Simulation summary

compound, symmetry, system, method, remark, magnetization M [μB per atom], measured
VRhTe, F-43m, -, DFT (LDA), -, 0.7, -
Ba4MnCuSi6, Fmm2, -, DFT-PBEsol, not the ground state, 0.3, -
tetragonal NbCo4Al3, I4/mmm, -, SCAN+rVV10, -, 0.3, -
orthorhombic MnOs6Al5, Cmmm, using the MnFe6Al5 cell parameters, SCAN+rVV10, -, 0.2, -
tetragonal Sr2HfNiO6, P4/mmm, -, DFT-PBEsol, -, 0.0, -
monoclinic MnIrO4, P2/m, -, DFT (LDA), -, 0.4, -
monoclinic C14H24N2NiO15P4, C2/c, -, optB86b-vdW+U, -, 0.0, -
cubic Ba2GdSbO6, Fm-3m, -, DD-r2SCANH, -, 0.7, -
orthorhombic TiTe5, Cmmm, -, AM05, -, 0.1, -
cubic BaCaRuInO6, F-43m, using the BaCaRuAlO6 cell parameters, DFT-r2SCAN, -, 0.3, -
tetragonal Cr2Co3, I4/mmm, -, DFT-PBEsol, doubtful, 0.1, -
rhombohedral La2NiAlO6, R-3, -, r2SCAN+rVV10, -, 0.1, -
tetragonal Mn2FeCoC4, I-4, -, DFT-r2SCAN, -, 0.4, -
cubic TiMnFe4, F-43m, -, vdW-DF2, doubtful, 1.6, -
L10 FePt, P4/mmm, -, r2SCAN+SOC, -, 1.8, net moment = 1.7 μB/atom
cubic TiCo, Pm-3m, -, DFT-PBEsol, not the ground state, 0.4, -